According to r2SCAN, trigonal Pt2Cd (space group P-3m1) has a resistivity times mean free path, ρλ (in the basal plane) of 6.939 10⁻¹⁶ Ω m² and a resistivity times mean free path, ρλ (along c) of 22.42 10⁻¹⁶ Ω m².
At the r2SCAN level, beta-cristobalite SiO2 (space group I-42d) (+1% uniaxial strain along [110]) shows a lowest optical phonon at the zone centre (negative if imaginary) of 131.4 cm⁻¹, a mean lattice thermal conductivity at 300 K of 10.57 W/(m K), a lattice thermal conductivity across the c axis at 300 K of 10.90 W/(m K), a lattice thermal conductivity along the c axis at 300 K of 9.908 W/(m K) and a mean lattice thermal conductivity at 300 K with a single isotope of each element of 10.59 W/(m K). In the lab, SiO2 (P3221) shows a thermal conductivity of 6.2 W/(m K) (in the basal plane, at room temperature, by beam-offset frequency-domain thermoreflectance, on a single crystal). In the lab, unstrained SiO2 (amorphous, vitreous silica) shows a thermal conductivity of 1.4 W/(m K) (298 K). In the lab, unstrained SiO2 (quartz, P3121) shows a thermal conductivity of 12 W/(m K) (along c, normal conditions).
According to DD-r2SCANH, tetragonal ZnO (space group I4cm) ((110) biaxial strain, ε_∥ = -4.5%, ε_⊥ = 0) has a calculated band gap of 3.55 eV. In the lab, unstrained ZnO (P63mc) shows a band gap of 3.24 eV (powder, diffuse reflectance).
At the PET-OMAD-S (machine-learned potential) level, monoclinic MgPbSn2S3Se (space group Pm) shows a bulk modulus of 39 GPa.
According to MACE-MPA-0 (machine-learned potential), L10 FePt (space group P4/mmm) has a volume of 14.1 Å³/atom. Measurements on it find a volume of 13.80 Å³/atom (diffraction).
According to rVV10, rhombohedral Hf2TiS3Se3 (space group R3) has a lowest optical phonon at the zone centre (negative if imaginary) of 54.11 cm⁻¹.
At the HSE06 level, rhombohedral ordered Ga0.75Al0.25P0.5Sb0.5 (space group R3m) (uniaxial [11-20] strain of -1.2%) shows a calculated smallest direct gap of 0.188 eV.
At the HSE12s level, cubic SrNiO3 (space group Pm-3m) (remark: doubtful) shows a net moment of 0.00 μB/atom.
According to PBEsol, orthorhombic SrAg2GaGe (space group Imm2) (remark: without LO-TO splitting) has a top optical phonon of 207 cm-1.
According to RPA@r2SCAN, hexagonal HfAgGa (space group P-6m2) has an energy of formation of -0.23 eV/atom.
At the r2SCAN+rVV10 level, trigonal RuIr2 (space group P-3m1) shows a density of states within about 0.2 eV of the Fermi level of 0.856 states/eV per atom and a mean Fermi velocity of 6.769 10⁵ m/s.
At the PET-MAD-S 1.6 (machine-learned potential) level, orthorhombic ordered Ge0.5Si4.5C (space group Pmm2) (ε = +2.4% along [100], all other strain components zero) shows a lowest optical phonon at the zone centre (negative if imaginary) of 89.42 cm⁻¹.